DFT results

We ran r²SCAN on Al1 Ru2 Sc3 [P4/mmm] and found that its formation energy is -0.64 eV per atom.

We ran vdW-DF-cx on Ag2 Cl2 Cs1 I1 [P21/m] and found that its volume is 30.8 Å³ per atom.

We ran r²SCAN on Hf1 Pt1 Ru1 Sb2 Ti1 [Cc] (+2.4% uniaxial strain along [010]) and found that its volume is 20.4 Å³ per atom.

When Al3 As2 In1 Sb2 [R3m] (+1.5% biaxial strain in the (0001) plane) is calculated with HSE06, the lattice constant a is 4.330 Å, the lattice constant c is 41.51 Å, the density is 4.354 g/cm³, the mean distance to the nearest neighbour is 2.591 Å, the shortest distance from As to its first shell of neighbours is 2.456 Å and the longest distance from As to its first shell of neighbours is 2.657 Å.

We ran PET-OMat-S+D3(BJ) (machine-learned potential) on SnCl3Br [Pmn21] and found that its volume is 33.3 Å³ per atom.

When Nb2 Sb3 Ta1 [Imm2] (at 1.5 GPa) is calculated with r²SCAN (remark: without LO-TO splitting), the highest zone-center phonon is 239 cm⁻¹.

When Ag1 Ga1 Hf2 [Fm-3m] is calculated with r²SCAN, the formation energy is -0.19 eV per atom.

When Ge2 Sb1 Sc1 Se5 [P3m1] is calculated with rev-vdW-DF2, the volume is 24.7 Å³ per atom.

When ZrCuIn [P63mc] is calculated with HSE06, the lowest optical phonon at the zone centre (negative if imaginary) is 104.4 cm⁻¹.

When germanium(IV) chloride [I-42m] is calculated with LDA, the theoretical smallest direct gap is 4.009 eV.

When ordered Cd0.4Zn0.6O [Cm] (-1.2% uniaxial strain along [100]) is calculated with GGA-PBEsol, the lowest optical phonon at the zone centre (negative if imaginary) is 52.51 cm⁻¹.

When As1 Cu3 S4 [P-43m] is calculated with HSE06, the volume is 18.4 Å³ per atom. Measurements on As1 Cu3 S4 (Pmn21) find a volume of 18.37 Å³/atom (diffraction).

When Ir5ZnAl4 [P4/mmm] is calculated with HSE06, the theoretical band gap is 0.00 eV.

We ran mBEEF on NH4Br [Imm2] and found that its volume is 13.6 Å³ per atom. Experimentally, NH4Br (P-43m) has a volume of 10.67 Å³/atom (diffraction).

When Sb2 Sn3 [P-3m1] is calculated with r²SCAN, the resistivity times mean free path, ρλ (along c) is 16.46 10⁻¹⁶ Ω m².

We ran vdW-DF2 on N2 Sr1 Zr1 [R-3m] and found that its theoretical band gap is 0.47 eV.

We ran r²SCAN on Ca2 Cs4 S1 Te3 [Cm] (+4.5% shear strain between [001] and [010]) (remark: without LO-TO splitting) and found that its highest zone-center phonon is 278 cm⁻¹.

When BaTiN2 [I-42d] (at 5 GPa) is calculated with DD-r2SCANH, the theoretical band gap is 3.02 eV.

When Al1 Mg3 [Fm-3m] is calculated with revTPSS, the density of states within about 0.2 eV of the Fermi level is 0.388 states/eV per atom and the mean Fermi velocity is 11.32 10⁵ m/s.

We ran HSE06 on Ba1 Mg1 Pd2 [R-3m] and found that its bulk modulus is 41 GPa.

When Al1 C2 Mo2 Ti1 [P63/mmc] is calculated with HISS, the theoretical band gap is 0.00 eV.

We ran HSE06 on K2 Sb2 Th1 [P-3m1] and found that its bulk modulus is 19 GPa.

When ZrIr2SSe5 [Cm] (at 1.5 GPa) is calculated with r2SCAN+rVV10, the volume is 20.6 Å³ per atom.

We ran SOGGA on Ag1 I6 Na2 Y1 [R3] and found that its volume is 37.1 Å³ per atom.